Computed values

At the MS2 level, the (110) surface of zinc-blende SiGe in F-43m (17.7 Å film, hydrogen-capped) shows an ionization energy of 4.7 eV.
According to Stillinger-Weber (force field), Cd3 Hg1 S2 Te2 in Cm has a polycrystalline shear modulus in the Voigt-Reuss-Hill approximation of 23.72 GPa, a Hill-averaged Young's modulus of 61.60 GPa, a maximum phonon frequency at Γ (simulation cell) of 347.4 cm^-1, a mixing energy relative to Cd3HgTe4 and Cd3HgS4 in the Cm structure of 47.40 meV atom⁻¹, a Poisson's ratio (Voigt–Reuss–Hill average) of 0.298 and a speed of sound (longitudinal, polycrystalline) of 3.675 km s⁻¹.
According to PBEsol, Ga1 O3 Sc1 in R3c has a calculated band gap E_g of 3.9 eV.
At the r2SCAN level, S1 Se1 Ti1 in P3m1 shows a mean density of states in a window of roughly ±0.2 eV centred on E_F of 0.177 states/eV per atom and a mean Fermi velocity ⟨v_F⟩ of 3.547 10⁵ m/s.
At the r2SCAN level, a (110) slab of Li1 Lu2 Pt1 in Fm-3m (7.2 Å film) shows a mean density of states in a window of roughly ±0.2 eV centred on E_F of 0.880 states/eV per atom.
At the PET-OMat-S (machine-learned potential) level, a sheet of 1T-PtSe2 in P-3m1 (1 layer) (remark: doubtful: it includes the strain energy of another functional's geometry) shows an E_form of -0.4 eV atom⁻¹.
According to PBE, a (11-20) slab of As1 B2 Sb1 in R3m (3.5 Å film) has an electron affinity of 4.1 eV.
At the PBE+D3(BJ) level, a 2D sheet of Mo2 Se3 Te1 in Pmc21 (2 layers) shows a mean NN distance of 2.560 Å, a vertical distance between the top and bottom atoms of 10.12 Å and a mean interlayer d-spacing of 6.555 Å.
According to PET-OMat-S (machine-learned potential), PtPd3Si3Ge in Cc has a polycrystalline transverse sound velocity of 2.495 km s⁻¹ and a Debye temperature from elastic constants of 333.6 K.
According to LDA, the (11-20) surface of wurtzite CuCl in P63mc (5.6 Å film) has an electron affinity of 3.6 eV.
According to B3LYP, a sheet of 2H-SnS2 in P-3m1 (2 layers) has an electron affinity of 4.8 eV. In experiments on SnS2 (P-3m1), the electron affinity is 4.16 eV (single crystal, 300 K, slight surface contamination, possible band bending, XPS and IPES).
At the PBE level, Si3 Sn1 in Pmma shows a mean density of states in a window of roughly ±0.2 eV centred on E_F of 0.138 states/eV per atom.
At the PBEsol level, a 2D sheet of Bi1 Sb3 Se2 Te4 shows an ionization energy of 5.0 eV.
According to PBEsol, Mg3Zn2CdS3Se3 in P31m has an average high-frequency dielectric constant of 5.586 and a direction-averaged n(0) of 2.363.
According to PBE, a F-on-O substitution (next to 2 Hf) in Hf1 O4 Zr1 in P-4m2 (6.25% F) has a length of lattice vector c of 5.195 Å, a ⟨d⟩ from the doped site to its 2 NNs of 2.201 Å and a ΔV_atom/V_atom of 0.864 %.
According to PBEsol, a (001) slab of orthorhombic Ti3Sn (7.0 Å film) has a mean density of states in a window of roughly ±0.2 eV centred on E_F of 1.810 states/eV per atom.
According to SCAN, a neutral Al vacancy (next to 1 Al and 3 S) in Al2 S1 Se1 in P-6m2 (under +1.5% of biaxial strain in the (0001) plane (on the ordered crystal's own axes), 32-atom cell, from the pure elements) (remark: doubtful: it includes the strain energy of another functional's geometry) has an E_f of 3.1 eV.
At the r2SCAN level, a Cl-on-O substitution (next to 3 Cd and 1 Zn) in Cd1 O2 Zn1 in R3m (1 in 14) shows a cell length a of 3.400 Å, a length of lattice vector c of 17.44 Å, a ⟨d⟩ from the doped site to its 4 NNs of 2.530 Å and a ΔV_atom/V_atom of 3.680 %.
According to PBEsol, Hf1 O4 Si1 in P2/c has a V/N of 11 A^3/atom. Measurements on Hf1 O4 Si1 (I41/amd) find a volume of 10.73 Å³/atom (diffraction).
According to LDA, C substituting for N (site 2 of 6) in HfZrN2 in Pm (16.7% C) has a mean density of states in a window of roughly ±0.4 eV centred on E_F of 0.292 states/eV per atom.
According to AM05, a (11-20) slab of Al2 Ga1 In1 N4 in P3m1 (6.5 Å film) has an ionization energy of 5.4 eV.
At the PBE+D3 level, a (110) slab of zinc-blende CdO (14.6 Å film) shows an electron affinity of 5.1 eV.
According to SevenNet-0 (machine-learned potential), a (100) slab of Ga1 N1 O4 in I-4 (6.8 Å film) has a surface energy per unit area of -0.6 J m⁻².
At the HSE06 level, a neutral Ga antisite on the Al site (site 2 of 2) in Al4 Ga1 N5 in R-3m (40-atom cell) shows a calculated largest gap near E_F of 4.127 eV and a calculated HOMO-LUMO gap of 4.127 eV.